DFT results

- body-centered tetragonal elemental tin (I4/mmm): DFT-r2SCAN mean atomic volume 27 Å³/atom [expt.: volume = 29.51 Å³/atom (diffraction)]
- NiCs₂O₂ (I4/mmm): LAK theoretical bandgap energy 2.2 eV
- TiSi4C5 (R3m), +2.4% biaxial strain in the (11-20) plane: DFT-PBE unit-cell parameter c 39.88 Å, mass per unit volume 3.193 g/cm^3, mean nearest-neighbour distance 1.929 Å, shortest Ti nearest-neighbour distance 2.009 Å, longest center-to-vertex distance in the Ti coordination polyhedron 2.131 Å, (112̄0) out-of-plane strain -0.848 %
- Mg3Zn2O5 (R-3m), +2.25% shear strain between [1-100] and [11-20]: DFT-PBEsol mean nearest-neighbour distance 2.101 Å, shortest Mg nearest-neighbour distance 2.088 Å, longest center-to-vertex distance in the Mg coordination polyhedron 2.131 Å
- face-centered cubic iridium, P = 12 GPa: DFT-r2SCAN DOS within ~0.2 eV of E_F 0.839 states/eV per atom, average electron speed at the Fermi level 8.515 10⁵ m/s, melting temperature 2922 K [expt.: Ir (Fm-3m) at ambient pressure: melting point = 2442 °C]
- Ti₂CaSrO₆ (I4̄2m): DFT-PBE cell length a 5.474 Å, unit-cell parameter c 7.882 Å, mass per unit volume 4.492 g/cm^3, mean nearest-neighbour distance 2.081 Å
- Zn₆CdO₇ (C2/m): DFT-HSE06 theoretical direct band gap 2.265 eV
- ordered In₀.₅Ga₀.₅N (P4̄m2), -3% (001) biaxial strain, out-of-plane dimension fixed: DFT-PBEsol lowest ω_opt(Γ) (< 0 if imaginary) 140.0 1/cm
- GeSi₅ (C2/m), -2% [010] uniaxial strain: revPBE theoretical bandgap energy 0.4 eV
- ordered Al₀.₅In₀.₅N (Cm): DFT-HSE06 theoretical bandgap energy 2.3 eV [expt.: Al0.5In0.5N (alloy, wurtzite, P63mc): optical gap = 2.56 eV (film, sputtered on sapphire, degenerate n-type 10^20-10^21 cm-3, Burstein-Moss shifted)]
- half-Heusler lithium zinc phosphide: GW (G0W0 from PBE) theoretical direct band gap 2.214 eV
- ordered Mg₀.₇₅Zn₀.₂₅O (P2₁/m): HSE06@PBE theoretical bandgap energy 5.0 eV